MgNi₇Si₄O₁₆ (R3̄m, no. 166), (101̄4) facet
functional: r2SCAN+U
IP: 6.97 eV

CaSc2O4 (Fd-3m), (100) surface
functional: GGA-PBEsol
IP: 5.22 eV

Ag₆GeO₄(SO₄) (I4₁/amd, no. 141), (101) facet
functional: r²SCAN
IP: 6.00 eV

hematite (Fe₂O₃), (011̄2) facet
functional: r2SCAN+U
IP: 6.10 eV
observed: Fe2O3 (hematite (alpha, corundum type), R-3c): ionisation energy = 6.6 eV (film, photoelectron spectroscopy)

anti-Ruddlesden-Popper Sr₄Sb₂O (I4/mmm, no. 139), (001) facet
functional: r2SCAN+rVV10
IP: 3.49 eV

(NH₄)₂C₄O₄ (C2/m, no. 12), (111) facet
functional: r2SCAN+rVV10
IP: 5.96 eV

La₂Mo₃O₁₂ (C2/c, no. 15), (110) facet
functional: r²SCAN
IP: 8.29 eV

Zr₂GeO₆ (C2/c, no. 15), (001) facet
functional: r²SCAN
IP: 7.76 eV

Ba₂Nb₂O₇ (Cmc2₁, no. 36), (010) facet
functional: GGA-PBEsol
IP: 6.94 eV

BaNi3O7 (R-3), (0001) surface, no spin
functional: r2SCAN+U
IP: 3.57 eV

BaBeO₂ (R3̄c, no. 167), (011̄2) facet
functional: r²SCAN
IP: 3.34 eV

thorutite (ThTi₂O₆), (201̄) facet
functional: r²SCAN
IP: 7.52 eV

LiRhSiO4 (Pnma), (010) surface
functional: r²SCAN
IP: 5.47 eV

Ba10CuB5N12 (P42/mnm), (001) surface
functional: r²SCAN
IP: 1.63 eV

GeS₂-II, (110) facet
functional: r2SCAN+rVV10
IP: 6.20 eV

AlSiTe3 (P-31m), (0001) surface
functional: r2SCAN+D4
IP: 5.58 eV